Simulation summary

Compound & Space group & Case & Theory & Result & experiment \\
\hline
YbPt2Si2 & I4/mmm, no. 139 & - & N12 & average volume per atom 16.5 Å³ per atom & - \\
Y6Al2C & Fm-3m & - & r²SCAN & resistivity ρ at 300 K 79.6 μΩ·cm & - \\
MgHgZnTe3 & Cm & - & PBEsol & softest optical mode frequency at q = 0 (negative if unstable) 30.12 cm^-1 & - \\
In2GaAlP4 & P3m1, no. 156 & - & LDA & calculated Eg 0.61 eV & Al0.25Ga0.25In0.5P (alloy, F-43m): band gap 2.25 eV (disordered alloy, at direct-indirect crossover composition) \\
AuRhCu2 & P4/mmm & - & r²SCAN & density of states N(E) averaged over approximately EF ± 0.2 eV 0.732 states/eV per atom; Fermi velocity averaged over the Fermi surface 3.535 10⁵ m/s; Drude plasma frequency for light polarized along c 5.341 eV; mean ρ0 × λ over crystal directions 9.562 10⁻¹⁶ Ω m²; (ρλ)_ab 10.02 10⁻¹⁶ Ω m²; ρ0 × λ (∥ c) 8.768 10⁻¹⁶ Ω m² & - \\
Ba5Ta4O15 & P-3m1 & +3% biaxial strain in the (0001) plane & HSE06 & calculated Eg 4.33 eV & unstrained Ba5Ta4O15 (P-3m1): band gap 4.5 eV (powder, diffuse reflectance) \\
Zr3Co4Ge4 & Immm, no. 71 & -1.6% isotropic strain within the (001) plane & r²SCAN+rVV10 & average volume per atom 14.3 Å³ per atom & - \\
TaNbCu3Al3 & P4mm, no. 99 & +1.5% isotropic strain within the (001) plane & HSEsol & average volume per atom 14.7 Å³ per atom & - \\
magnesium metasilicate post-perovskite & Cmcm, no. 63 & uniaxial strain ε = -1% along [010] & r²SCAN & largest Si–ligand distance in the first coordination shell 1.801 Å; strain averaged over the two transverse directions 0.129 % & - \\
Tl2ZrBr5I & I4mm & - & r²SCAN & average electron effective mass 1.33 mₑ & - \\
Sr3Al2As4 & C2/c, no. 15 & +0.75% isotropic strain within the (100) plane & r²SCAN+D3(BJ) & calculated minimum direct band gap 1.572 eV & - \\
CsNaHgSe2 & I-4m2, no. 119 & - & HSE06 & average volume per atom 31.3 Å³ per atom & - \\